Computed values

Formula & Space group & System & Functional & Theoretical E$_{g}$^dir [eV] & lab value \\
\hline
Hf$_{3}$GeSi$_{2}$N$_{8}$ & No. 6 & - & GLLB-SC & 3.949 & - \\
CuSbCl$_{4}$ & No. 12 & - & B3PW91 & 1.919 & - \\
ordered AlP$_{0.5}$As$_{0.5}$ & No. 156 & - & DFT-PBEsol & 2.097 & - \\
TaNbSe2S2I4 & - & sheet, +1.5% uniaxial strain in its plane, at right angles to a shortest lattice vector & DFT-PBEsol & 1.424 & - \\
LaHfNO$_{2}$ & No. 51 & at 9 GPa & PBE0@PBE & 3.202 & LaHfNO2 (Pnma) at ambient pressure: band gap 3.35 eV \\
ZrS$_{2}$ & - & 2D slab & DFT-PBE & 1.648 & - \\
elpasolite Cs$_{2}$NaInF$_{6}$ & - & - & DFT-PBEsol & 5.191 & - \\
layered hexagonal AlN & P63/mmc & - & rSCAN & 4.065 & AlN (F-43m): smallest direct gap 5.93 eV (film, spectroscopic ellipsometry) \\
Rb$_{2}$AgYCl$_{6}$ & No. 225 & - & PBE0@PBE & 6.589 & - \\
Ge$_{2}$Si & No. 156 & - & WC & 0.433 & - \\
MgZnO2 & R-3m & -0.5% biaxial strain in the (0001) plane & HSE06@PBE & 5.193 & MgZnO2 (alloy, P63mc): band gap 4.5 eV (film) \\
AuCuIn$_{2}$O$_{4}$ & No. 12 & -2.4% strain along the [100] axis, no transverse cell relaxation & vdW-DF & 0.664 & - \\